Calculated properties

Formula; Space group; Method; Calculated Eg [eV]; experiment
cubic Cd3BeTe4; P-43m, No. 215; r2SCAN+rVV10; 1.70; -
monoclinic In3Al3SiS8; C2, No. 5; HSE06; 1.80; -
LiLaCdTeO6; Pc; HSEsol; 4.47; -
rhombohedral PdTiF6; R-3, No. 148; HSE06; 4.09; -
monoclinic ordered Mg0.45Cd0.05Zn0.5O; Pm, No. 6; r2SCAN+rVV10; 2.24; -
inverse spinel magnesium ferrite; P4122, No. 91; r²SCAN; 1.42; -
tetragonal YCuH4; P4/nbm, No. 125; HSE06; 1.38; -
tetragonal Mn4Al5Bi; P4/nmm, No. 129; r²SCAN; 0.00; -
RbKPdTeO5; P21/m; HSE06; 3.52; -
triclinic AgZn2(AsO4)2; P-1, No. 2; HSE06; 2.23; -
fluorite-type barium chloride; -; HSE06; 6.91; -
trigonal Ga23Ge2As12P11; P3m1, No. 156; HSE06; 0.45; -
Y3Pt2Ga9; Immm; r²SCAN; 0.00; -
triclinic Ba8Bi4Rh3IrO20; P1, No. 1; HSE06; 1.05; -
MgZnO2; P4/mmm; DD-RSH-CAM with spin-orbit coupling; 5.10; Mg0.5Zn0.5O (alloy): band gap = 4.5 eV (film)
Bi2Mn(TeO6)(SeO4)2; P-31c; HSE06; 3.10; -
LiZn8Al21Te40; P-4; HSE06; 2.39; -
orthorhombic CsLi2Sb; Cmcm, No. 63; r2SCAN+rVV10; 0.61; -
orthorhombic Zn3BeTe4; Cmcm, No. 63; r2SCAN+rVV10; 1.86; -
tetragonal silver permanganate (AgMnO4); I41/a, No. 88; HSE06; 1.39; -
tetragonal ZnGe2P2; I41/amd, No. 141; r2SCAN+rVV10; 0.00; -
rhombohedral BeB2O4; R-3, No. 148; DD-r2SCANH; 11.61; -
orthorhombic radium nitrate (Ra(NO3)2); Pnma, No. 62; r2SCAN+rVV10; 3.77; -
monoclinic Sr2Ca3O(O2)4; C2/m, No. 12; HSE06; 5.20; -
monoclinic Y4V3SiO16; Cm, No. 8; r2SCAN+U; 0.00; -
monoclinic Ti2SnO6; C2/m, No. 12; HSE06; 4.02; -
rhombohedral ordered Hg0.2Cd0.8Te; R3m, No. 160; HSE06+D3; 1.13; Hg0.2Cd0.8Te (alloy, F-43m): band gap = 1.05 eV (300 K, optical transmission)
rhombohedral Ca4Th3Sn2As8; R-3m, No. 166; r2SCAN+rVV10; 0.00; -
trigonal LaNb3O9; P-3c1, No. 165; r²SCAN; 2.25; LaNb3O9 (perovskite): band gap = 3.22 eV
AlCrO3; R3c; HSE06; 4.78; -
tetragonal InAl2N3; P42/mnm, No. 136; r²SCAN; 2.63; -
cubic Mg3GaN; Pm-3m, No. 221; r2SCAN+rVV10; 0.00; -